With MS2, we obtain for Zr2AuIn3 [R-3m] an average volume per atom of 20.7 Å³/atom. With HSE06 hybrid DFT, we obtain for LuCrRh6 [P4/mmm] (remark: without LO-TO splitting) a highest-frequency Γ mode without LO–TO splitting of 252 1/cm. With DFT (PBEsol), we obtain for Sr2GeO4 [Ama2] a conduction-band effective mass of 0.38 m0. With r2SCAN meta-GGA, we obtain for Ni8B3C [P422] (+2.4% biaxial strain in the (110) plane, other dimensions held) a N(E) within ~0.4 eV of EF of 0.623 states/eV per atom, an E(ε) − E(0) of 17.30 meV atom⁻¹ and a direction-averaged in-plane stress σip (positive for tension) of 12.71 GPa. With r2SCAN meta-GGA, we obtain for RuIr2Ge [Fm-3m] a N(E) within ~0.2 eV of EF of 0.875 states/eV per atom, an average vF of 3.786 10⁵ m/s, a spin polarization P close to the Fermi level of -41.27 % and a largest on-site spin moment of 1.658 μB. With HISS, we obtain for Ti2ZrMoSe8 [C2/m] a largest on-site spin moment of 1.999 μB. Calculations on C5H5N3O [P-1] (at 4 GPa) with mBJ yield a calculated minimum direct energy gap of 3.390 eV. Calculations on Ta2MnPd9 [P4/mmm] with DFT (PBEsol) yield a bulk modulus B of 212 GPa. With HSE06 hybrid DFT, we obtain for V2ZrPd4Ge2Si2 [Immm] (remark: doubtful) a formation energy per atom of -0.75 eV atom⁻¹. Calculations on Ta2WMoSe8 [P-6m2] with DFT-LDA (remark: doubtful: it includes the strain energy of another functional's geometry) yield a formation energy per atom of -0.73 eV atom⁻¹. Calculations on tungsten trioxide (WO3) [Pm-3m] (under 20 GPa) with DFT-LDA yield an average volume per atom of 12.7 Å³/atom. In experiments on WO3 (P21/c) at ambient pressure, the volume is 13.24 Å³/atom (diffraction). Calculations on selenium monosulfide (SeS) [P1] (under 3 GPa) with rev-vdW-DF2 (remark: doubtful: it relaxed to a cell whose proportions differ from the given one's by over 8%) yield a calculated minimum direct energy gap of 0.793 eV. Calculations on potassium cyanamide (K2CN2) [I4/mmm] with HSE06 hybrid DFT yield an average volume per atom of 24.6 Å³/atom. With DFT (PBEsol), we obtain for Y2CoCrO6 [R-3] (constrained to the La2CoCrO6 lattice) a bulk modulus B of 112 GPa. With HSE06 hybrid DFT, we obtain for MgRuAl [Amm2] a calculated E_gap of 0.00 eV. Calculations on Y2TeS [P6_3/mmc] with DFT-LDA yield a lowest optical-branch frequency at the BZ center (negative for an imaginary mode) of 81.41 1/cm.